DFT results

GFN1-xTB (tight binding) run on ordered InP0.75Sb0.25 [P-43m] finished: V/N = 28 Å3/atom
optB88-vdW run on Cd3F2BrCl3 [Fmm2] finished: V/N = 29 Å3/atom
PET-OMat-S (machine-learned potential) run on ordered Sc0.75In0.125Ga0.125N [Immm] finished: V/N = 12 Å3/atom
DFT-r2SCAN run on ordered Hf2.5Zr0.5SiO8 [I-4m2] finished: V/N = 10 Å3/atom
MACE-MPA-0 (machine-learned potential) run on In4Al2B2SbAs7 [Amm2] finished: V/N = 25 Å3/atom
SevenNet-0 (machine-learned potential) run on face-centered cubic Rh finished: V/N = 14 Å3/atom; vs experiment: volume 13.75 Å³/atom (diffraction)
DFT-PBE run on Sn2AuNi [P-3m1] finished: V/N = 20 Å3/atom
DFT-PBEsol run on ZnNaF3 [Pnma] finished: V/N = 12 Å3/atom; vs experiment: volume 11.72 Å³/atom (293 K, diffraction)
DFT-PBE run on RuVO4 [Cmmm] finished: V/N = 10 Å3/atom
GFN1-xTB (tight binding) run on Al2Ga4P3As3 [Cm] finished: V/N = 23 Å3/atom
DFT-PBE run on SnCuAg2 [Pmn2_1] finished: V/N = 18 Å3/atom
DFT-PBE run on InBP2 [P3m1] finished: V/N = 18 Å3/atom
PET-OMAD-S (machine-learned potential) run on chalcopyrite AlCuTe2 finished: V/N = 27 Å3/atom
DFT-PBE run on Te5Se [P1] finished: V/N = 34 Å3/atom
PET-OMat-S (machine-learned potential) run on GaTa3Be [Cmmm] finished: V/N = 16 Å3/atom
PET-OMat-S (machine-learned potential) run on Ge5C3 [P-43m] finished: V/N = 15 Å3/atom
PET-OMAD-S (machine-learned potential) run on ordered In0.5Al0.25Ga0.25P [Pm] finished: V/N = 23 Å3/atom
SevenNet-l3i5 (machine-learned potential) run on AlCuCoTi [Pmm2] finished: V/N = 13 Å3/atom
MACE-MPA-0 (machine-learned potential) run on NbTiGe4 [F222] finished: V/N = 16 Å3/atom
GFN1-xTB (tight binding) run on ordered AlAs0.5P0.5 [P-4m2] finished: V/N = 21 Å3/atom
DFT (LDA) run on Pt3Ni2Y [Cmmm] finished: V/N = 16 Å3/atom
PET-OMAD-S+D3(BJ) (machine-learned potential) run on ordered Cd0.5Hg0.5I2 [P-4m2] finished: V/N = 37 Å3/atom
SevenNet-l3i5 (machine-learned potential) run on BaSrTiSnO6 [I-4] finished: V/N = 13 Å3/atom
DFT (LDA) run on ordered Cd0.8Hg0.2S0.2Te0.8 [Imm2] finished: V/N = 32 Å3/atom
DFT-PBEsol run on NiCoGeSi [P2_1] finished: V/N = 12 Å3/atom
DFT (LDA) run on fcc Ca finished: V/N = 38 Å3/atom; vs experiment: volume 43.93 Å³/atom (298 K, diffraction)
DFT-PBE run on Li2InGaO4 [P-3m1] finished: V/N = 13 Å3/atom
PET-OMat-S (machine-learned potential) run on Ta3WO8 [Cmmm] finished: V/N = 12 Å3/atom
DFT-PBEsol run on B4Sb3P [P-43m] finished: V/N = 16 Å3/atom
DFT-PBEsol run on ordered Cd0.5Zn0.5Te [P3m1] finished: V/N = 31 Å3/atom
DFT-PBE run on ordered Sn1.5Ge0.5HfN4 [Pm] finished: V/N = 16 Å3/atom
DFT-PBE run on ZrSn2GeO8 [I-4] finished: V/N = 11 Å3/atom